Computed values

- YAgOTe [R3m]: GGA-PBEsol ΔE$_f$ -1.4 eV atom⁻¹
- TeMoO$_6$ [P2$_1$/m]: rev-vdW-DF2 ΔE$_f$ -1.3 eV atom⁻¹
- HfTiC [R3m]: MACE-MPA-0 (machine-learned potential) ΔE$_f$ -0.7 eV atom⁻¹
- HfTiO4 [Pc]: r²SCAN ΔE$_f$ -3.6 eV atom⁻¹; vs experimental value: HfTiO4 (orthorhombic alpha-PbO2 type, disordered, Pbcn): formation enthalpy -2034 kJ/mol, or -3.513 eV/atom (powder, 298 K, oxide-melt solution calorimetry with tabulated oxide enthalpies)